First-principles data

compound, symmetry, case, method, remark, result, experimental value
In6As3Sb2P, P31m, -, DFT-PBEsol, doubtful, shear modulus (Hill average) 21.71 GPa; Young's modulus (Hill average) 57.16 GPa; Poisson's ratio (Hill average) 0.317; Vickers hardness (empirical estimate) 3.278 GPa; longitudinal speed of sound in a polycrystal 3.823 km/s; transverse speed of sound in a polycrystal 1.980 km/s, -
α-SnS, Pnma, "sheet, 3 layers", DFT-HSE06, -, electron affinity 3.19 eV, "SnS (Pnma): electron affinity 3.65 eV (single crystal, 300 K, XPS and IPES)"
RuPdSi, P-62m, -, LAK, -, magnetic moment 0.27 μB per atom, -
In2Au, -, "(111) thin film, approx. thickness 11 Å, Al instead of the outermost In", DFT-PBE, -, density of states within about 0.2 eV of the Fermi level 0.395 states/eV per atom, -
lithium nickel oxide, C2/m, "(100) surface, t_film = 9.6 Å", DFT-PBE, -, largest spin moment on one atom 0.724 μB, -
TiNbO4, Cmmm, -, DFT-PBEsol, -, formation energy -2.91 eV per atom, -
SiGe2N4, Fd-3m, -, DFT-PBEsol, -, calculated band gap 1.65 eV, -
Al7ScN8, Pm, "neutral Sc-on-Al antisite (site 4 of 7), 32-atom simulation cell", PBEsol0, -, calculated widest gap near the Fermi level 5.888 eV; calculated gap between filled and empty levels 5.888 eV, -
SnCuAg2, Pm, -, DFT-PBEsol, -, elastic Debye temperature 226.1 K, -
CoGa2, P4/mmm, -, AM05, doubtful: it includes the strain energy of another functional's geometry, formation energy -0.27 eV per atom, -
ilmenite-type lithium tantalate, -, -, AM05, -, volume 11.3 Å³ per atom, LiTaO3 (R3c): volume 10.56 Å³/atom (diffraction)
argutite (germanium dioxide), -, "(101) surface, t_film = 7.3 Å", DFT-PBE, -, ionization energy 7.34 eV, -
SnMn3, P63/mmc, "(0001) surface, t_film = 8.5 Å", DFT (LDA), -, work function 4.43 eV, -
C2Si, P3m1, "(11-20) surface, t_film = 7.4 Å", non-SCC DFTB (tight binding), -, surface energy 2.11 J/m², -
cotunnite-type barium chloride, -, -, HSE06@PBE, -, calculated smallest direct gap 6.321 eV, -
niobium, I4/mmm, "ε_biaxial = +1.5%, strain plane (001)", DFT-PBEsol, doubtful, density of states within about 0.4 eV of the Fermi level 1.343 states/eV per atom, -
CuInO2, R3m, -, DFT-r2SCAN, -, density of states within about 0.2 eV of the Fermi level 0.352 states/eV per atom; mean Fermi velocity 1.858 10⁵ m/s, -
Ge2Si3C3Sn2, R3m, "In at the Ge position (site 2 of 2), 12.5% In substitution", DFT-r2SCAN, -, density of states within about 0.4 eV of the Fermi level 0.093 states/eV per atom, -
GeSiO4, Cmmm, "+1% biaxial strain in the (001) plane, {001} in the parent tetragonal cell", HSE06@PBE, -, calculated widest gap near the Fermi level 4.757 eV; calculated gap between filled and empty levels 4.757 eV, -
SnSiO4, Cmmm, "(010) surface, t_film = 6.5 Å", PBE+D3(BJ), -, ionization energy 7.38 eV, -
rock-salt KCl, Fm-3m, "(001) surface, 6.2 Å film", PBE+D3(BJ), doubtful: it includes the strain energy of another functional's geometry, surface energy 0.22 J/m², "surface energy 0.11 J/m² (single crystal, (001) face, 298 K, in air, cleavage)"
Li15Si4, I-43d, -, rSCAN, doubtful, density of states within about 0.4 eV of the Fermi level 0.223 states/eV per atom, -
Cd2InGa3S8, C2, -, DFT-r2SCAN, -, formation energy -0.80 eV per atom, -
wurtzite cadmium sulfide, -, "(10-10) surface, t_film = 10.9 Å", DFT-PBE, -, mean distance to the nearest neighbour 2.509 Å; distance between the film's outermost nuclei 8.895 Å; shortest distance between two atoms 2.438 Å, -